With r2SCAN+rVV10, corrected for spin-orbit coupling, we obtain for Yb2Ni12P7 in P-6 a ΔHf of -0.8 eV/atom. With HSE06 hybrid DFT, we obtain for cubic As₂Si a ΔHf of 0.0 eV/atom. As measured, As2Si (Pbam) has a formation enthalpy of -0.03835 eV/atom (298 K, direct synthesis drop calorimetry). Calculations on c-N₄Zr₃ in I4̄3d with MS2 yield a lattice constant a of 6.740 Å. Experimentally, it has a = 6.74 Å (cubic (c-N4Zr3)). With HSE06 hybrid DFT, we obtain for B₃Cd₄GdO₁₀ in Cm (on the r2SCAN structure) a calculated bandgap energy of 3.7 eV. Calculations on rutile F₂Mg in P4₂/mnm with optB86b-vdW (remark: without LO-TO splitting) yield a top zone-centre optical mode of 503 cm^-1. When F2Mg (P42/mnm) is measured, the highest zone-centre phonon is 511.2 cm⁻¹ (rutile, single crystal, 300 K, Raman spectroscopy). Calculations on Cr₂Se₄Zn in Fd3̄m with RPBE yield a μ_spin(Cr) of 2.89 μB. Measurements on Cr2Se4Zn (Fd-3m) find an ordered moment of 3 μB (for Cr, 4.2 K). With DFT (PBEsol), we obtain for zinc-blende InP (on the r2SCAN+rVV10 structure) (remark: on the structure from r²SCAN+rVV10, of the electrons alone, at long wavelengths) a real part of the refractive index of 3.41 and a birefringence of 0.000. Measurements on InP (F-43m) find a refractive index of 3.4. Calculations on AuLa in Pnma with PBE+D3 yield a ΔHf of -0.8 eV/atom. With revPBE+D3, we obtain for BaEu₂O₅Zn in Pnma a cell volume per atom of 15 A^3/atom. In the lab, it shows a volume of 14.48 Å³/atom (diffraction). Calculations on α-Sr3(PO4)2 in R-3m with rVV10 yield a lattice constant a of 5.434 Å and a cell parameter along the c axis of 19.941 Å. In the lab, Sr3(PO4)2 (R-3m) shows a = 5.39, c = 19.79 Å. With RPA, we obtain for beta-Na2S2 in P63/mmc (on the r2SCAN structure) a ΔHf of -1.1 eV/atom. In the lab, Na2S2 (P63/mmc) shows a formation enthalpy of -398 kJ/mol, or -1.03 eV/atom (powder, 298.15 K, experimental value quoted from the National Bureau of Standards tables). Calculations on spinel Cr₂S₄Zn in Fd3̄m with RPBE (remark: the highest polar mode's) yield a Γ-point TO mode frequency of 346 cm^-1.